DFT results

galena (PbS); HSE; computed min. direct gap 0.87 eV; computed band gap with SOC 0.37 eV [experiment: smallest direct gap = 0.41 eV (rocksalt, 300 K, direct), band gap = 0.41 eV (bulk)]
HfO6Pb2Ti (I4mm, #107); HSE; computed min. direct gap 3.87 eV
AlGa2N3 (Cmc2_1, #36); HSE; computed min. direct gap 4.02 eV; computed band gap with SOC 4.01 eV [experiment: AlGa2N3 (alloy, P63mc): band gap = 4.09 eV (film, photoluminescence peak)]
BaO6Ta2 (P-31m, #162); HSE; computed min. direct gap 6.16 eV [experiment: BaO6Ta2 (tetragonal, P4/mbm): band gap = 3.8 eV]
Ge2N3Na (Cmc2_1, #36); HSE; computed min. direct gap 4.19 eV; computed band gap with SOC 4.07 eV
B2Mg3O8Ti (Pmc2_1, #26); HSE; computed min. direct gap 4.17 eV
ZnGaON (Pmc21); HSE; computed min. direct gap 1.81 eV; computed band gap with SOC 1.77 eV; density 5.83 g/cm^3; energy relative to competing phases 77 meV per atom
I6O18PtRb2 (R-3, #148); HSE; computed min. direct gap 4.06 eV
As2Ca3Pd (Pnma, #62); HSE; computed min. direct gap 0.70 eV; computed band gap with SOC 0.70 eV
Se4Tl3V (I-43m, #217); HSE; computed min. direct gap 2.30 eV
O11Sr4V4 (Pm, #6); HSE; computed min. direct gap 2.01 eV; density 5.15 g/cm^3; energy relative to competing phases 44 meV per atom
Bi4GeTe7 (P-3m1); HSE; computed min. direct gap 0.95 eV [experiment: band gap = 0.21 eV (powder, temperature dependence of resistivity in the intrinsic region)]
BaLu2O4 (Pnma, #62); HSE; computed min. direct gap 4.69 eV
Br2K2Na2O (I4/mmm, #139); HSE; computed min. direct gap 3.30 eV; computed band gap with SOC 3.29 eV
Ba4Ga6O13 (Iba2); HSE; computed min. direct gap 4.49 eV; density 5.36 g/cm^3; energy relative to competing phases 122 meV per atom
β-HgS; HSE06+D3; computed min. direct gap 0.43 eV; computed band gap with SOC 0.38 eV; density 7.75 g/cm^3; energy relative to competing phases 9 meV per atom [experiment: density = 7.7 g/cm³ (metacinnabar (α', cubic)); HgS (F-43m): optical gap = 0.54 eV (film, absorption edge from transmission and reflection)]
Ag2CdGeSe3Te (P1, #1); HSE; computed min. direct gap 1.18 eV
Lu3AlO6 (R-3); HSE; computed min. direct gap 6.26 eV
H2NaP (C2/c, #15); HSE; computed min. direct gap 3.26 eV
Ag2HgSnTeSe3 (Cm); HSE; computed min. direct gap 0.28 eV; computed band gap with SOC 0.22 eV
Na2O7P2Pd (C2/c, #15); HSE; computed min. direct gap 3.76 eV; computed band gap with SOC 3.68 eV
ordered GaSb0.5P0.5 (P-4m2, #115); HSE; computed min. direct gap 0.82 eV; computed band gap with SOC 0.63 eV; density 4.97 g/cm^3; energy relative to competing phases 78 meV per atom
Sr2MnGaO5 (Ima2); r²SCAN; computed min. direct gap 1.40 eV
RbAuSnSe3 (C2/m); HSE; computed min. direct gap 1.83 eV; computed band gap with SOC 1.74 eV